Calculations on antiperovskite Ca3PbO (space group Pm-3m) with DFT (r2SCAN) yield a volume of 22.6 Å3/atom. As measured, it has a volume of 22.77 Å³/atom (diffraction). Calculations on the (001) Mg5Au4Ge surface (space group P4/mmm, tetragonal) with DFT (r2SCAN) yield a workfunction of 4.52 eV. Calculations on Sr2Ag16Hg (space group R3m, rhombohedral) with DFT (r2SCAN) yield a ΔH_f of -0.11 eV atom⁻¹. Calculations on melilite-type Y2Be2GeO7 with an optimally tuned hybrid (PBE-based, with a spin-orbit correction) yield a calculated difference between the minimum direct gap and the fundamental gap with the optimally tuned hybrid functional of 0.00 eV. Calculations on orthorhombic perovskite calcium manganate with r²SCAN+U+rVV10 yield a volume of 10.2 Å3/atom. Calculations on Ag8In7WTe8Se8 (space group C2) with r²SCAN+rVV10 yield a ρ of 6.03 g cm⁻³, a signed distance to the hull of all other phases (positive above) of 116 meV atom⁻¹, a cohesive energy (E_coh) of 3.23 eV atom⁻¹ and a total density of states (TDOS) at E_F of 0.06 per eV per atom. Calculations on the (0001) corundum-type Mg4Ta2O9 surface with DFT (r2SCAN) yield a valence band maximum below the vacuum level of 5.65 eV. Calculations on ZnWN2 (space group P6_3mc, hexagonal) with HSE06+D3 yield a total magnetic moment per atom of 0.00 μB/atom. Calculations on LaGaSe2 (space group Pm, monoclinic) with r²SCAN+rVV10 yield a compression modulus of 65 GPa. Calculations on NaGa2Ge2 (space group Imm2, orthorhombic) with r²SCAN+rVV10 yield a total magnetic moment per atom of 0.00 μB/atom. Calculations on a neutral N vacancy in MnAm2N3 (space group Immm) (N-rich) with DFT (r2SCAN) yield a ΔE_f of 1.55 eV. With DFT (r2SCAN), we obtain for IrHgIn3 (space group Pm-3m, cubic) a ρ of 8.87 g cm⁻³, a signed distance to the hull of all other phases (positive above) of -1 meV atom⁻¹, a cohesive energy (E_coh) of 3.17 eV atom⁻¹ and a total density of states (TDOS) at E_F of 0.24 per eV per atom.